First-principles data

Task: estimate the PBEsol result for Zn3InAlSe6 (space group R3).
Answer: V/N 24 Å³/atom

Q: What does BEEF-vdW give for monoclinic calcium dioxide (CaO<sub>2</sub>) (space group C2/c, #15)?
A: The V/N is 13 Å³/atom.

Q: What does r2SCAN give for cubic Pt<sub>6</sub>AuBi (space group Fm-3m, #225)?
A: The E<sub>form</sub> is 0.0 eV per atom.

Q: What does HSE06 give for cubic BaTeF<sub>6</sub> (space group Fm-3m, #225)?
A: The V/N is 25 Å³/atom.
When BaTeF6 (Fdd2) is measured, the volume is 16.11 Å³/atom (diffraction).

Q: What does HSE06+BSE give for MoO3-II (space group P21/m) (+4.5% biaxial strain in the (001) plane)?
A: The binding energy of the lowest zero-momentum exciton is 1.740 eV, the E<sub>opt</sub> (first bright exciton) is 3.613 eV and the n<sub>BSE</sub>(589 nm) is 2.364.
Experiment gives unstrained MoO3 (Pnma) a refractive index of 2.3.

Q: What does LDA give for tetragonal CaTiCu<sub>2</sub>Ge (space group I-4m2, #119)?
A: The calculated band gap is 0.0 eV.

Q: What does PBEsol give for rhombohedral Ba<sub>2</sub>BN<sub>2</sub>Cl (space group R-3m, #166)?
A: The bulk modulus B is 45 GPa.

Task: estimate the r2SCAN result for MgCd7O8 (space group P3m1).
Answer: V/N 16 Å³/atom